Calculations on monoclinic In₃Cu₅O₄ (#6) with DFT-PBE yield a formation energy of -0.4 eV/atom.

With DFT-PBE, we obtain for cubic BaCo₄P₁₂ (#204) a formation energy of -0.5 eV/atom.

Calculations on orthorhombic CaNiIn₄ (#63) with DFT-PBE yield a formation energy of -0.3 eV/atom.

Calculations on monoclinic bismuth telluride iodide (BiTeI) (#14) with PBE+D3(BJ) yield a formation energy of -0.4 eV/atom. Measurements on BiTeI (P3m1) find a formation enthalpy of -82.58 kJ/mol (298 K, EMF data of Aliev and Babanly 2008).

With MACE-MPA-0 (machine-learned potential), we obtain for tetragonal LaScAl₂O₆ (#121) a formation energy of -3.3 eV/atom.

Calculations on CuI2 (P4/mmm) with PET-MAD-S 1.6 (machine-learned potential) (remark: doubtful: it includes the strain energy of another functional's geometry) yield a formation energy of 0.0 eV/atom.

With rev-vdW-DF2, we obtain for orthorhombic NaCuVO₄ (#63) (remark: doubtful: it includes the strain energy of another functional's geometry) a formation energy of -1.9 eV/atom.

Calculations on orthorhombic Al₄PAs₂Sb (#38) with DFT (LDA) (remark: doubtful: it includes the strain energy of another functional's geometry) yield a formation energy of -0.4 eV/atom.

With DFT-r2SCAN, we obtain for monoclinic Sc₃AlN₄ (#11) a formation energy of -2.0 eV/atom.

Calculations on orthorhombic FePtNi₂ (#47) with MACE-MPA-0 (machine-learned potential) yield a formation energy of -0.1 eV/atom.

With DFT-PBE, we obtain for Rb3InO2 (R-3c) a formation energy of -0.8 eV/atom.

Calculations on rhombohedral Ba₂HgGa₂O₆ (#166) with MACE-MPA-0 (machine-learned potential) yield a formation energy of -1.9 eV/atom.

With DFT-PBE, we obtain for rhombohedral Mn₂CoAgSb₂ (#160) a formation energy of 0.1 eV/atom.

Calculations on W2CuAl5 (P4/mmm) with PET-MAD-S 1.6 (machine-learned potential) yield a formation energy of -0.2 eV/atom.

Calculations on monoclinic Ti₂PtNiSi₂ (#11) with revPBE (remark: doubtful: it includes the strain energy of another functional's geometry) yield a formation energy of -0.9 eV/atom.

With DFT-PBEsol, we obtain for trigonal Al₂InGa₃N₃P₃ (#157) a formation energy of -0.5 eV/atom.

Calculations on YPb2TaO6 (P4/mmm) with SevenNet-0 (machine-learned potential) yield a formation energy of -2.2 eV/atom.

Calculations on tetragonal Ba₂NbSnSe₆ (#123) with DFT-PBE yield a formation energy of -1.0 eV/atom.

Calculations on monoclinic Ge₂CdZnO₄ (#6) with MACE-MPA-0 (machine-learned potential) yield a formation energy of -1.2 eV/atom.

Calculations on Mg5HgTe6 (P3m1) with MACE-MPA-0 (machine-learned potential) yield a formation energy of -0.8 eV/atom.

With PET-OMat-S (machine-learned potential), we obtain for rhombohedral ZrMoC₂ (#166) a formation energy of -0.5 eV/atom.

Calculations on trigonal K₂Pb₂PSb (#156) with DFT-PBE yield a formation energy of -0.3 eV/atom.

With PET-MAD-S 1.6 (machine-learned potential), we obtain for ZrSi3C2Ge2 (Pmm2) a formation energy of 0.1 eV/atom.

Calculations on SrFe2ZrO6 (P4/mmm) with TPSS (remark: doubtful: it includes the strain energy of another functional's geometry) yield a formation energy of -2.0 eV/atom.